calcite (calcium carbonate)
functional: MACE-MPA-0 (machine-learned potential)
average volume per atom: 12.6 Å³ per atom
lab value: volume 12.27 Å³/atom (diffraction)

skippenite (Bi2Se2Te)
functional: r2SCAN+D3(BJ)
average volume per atom: 30.8 Å³ per atom
lab value: volume 29.43 Å³/atom (diffraction)

IrSn2 (Fm-3m)
functional: PBEsol
average volume per atom: 21.2 Å³ per atom
lab value: volume 21.22 Å³/atom (diffraction)

Cs3KO6Pb2 (Pm)
functional: SevenNet-0 (machine-learned potential)
average volume per atom: 22.8 Å³ per atom

GaO3Y (R3c)
functional: r²SCAN
average volume per atom: 11.2 Å³ per atom

dolomite-type BaB2TiO6 (R-3)
functional: MACE-MPA-0 (machine-learned potential)
average volume per atom: 12.4 Å³ per atom
lab value: volume 11.92 Å³/atom (diffraction)

ordered WS0.5Se1.5 (C2/m)
functional: PBE+D3(BJ)
average volume per atom: 19.3 Å³ per atom

GaP (R-3m)
functional: PET-OMat-S (machine-learned potential)
average volume per atom: 21.1 Å³ per atom
lab value: GaP (F-43m): volume 20.24 Å³/atom (diffraction)

Ge2Ni2Sr (I4/mmm)
functional: PBE
average volume per atom: 18.3 Å³ per atom

HfO6Sr2Zr (Pmna)
functional: PBEsol
average volume per atom: 13.6 Å³ per atom

cubic zinc(II) selenide
functional: PBE
average volume per atom: 23.5 Å³ per atom
lab value: volume 22.55 Å³/atom (diffraction)

ordered Ge0.25Si0.75 (C2/m)
functional: r²SCAN
average volume per atom: 20.7 Å³ per atom